tetragonal Hf$_2$ZrNbO$_8$ (P$\bar{4}$m2, tetragonal), uniaxial strain ∥ [110]: -1.5%; DFT (PBE); mean atomic volume: 11.1 Å³/atom
VO$_2$(R); DFT (PBE); mean atomic volume: 10.0 Å³/atom; vs expt.: volume = 9.77 Å³/atom (diffraction)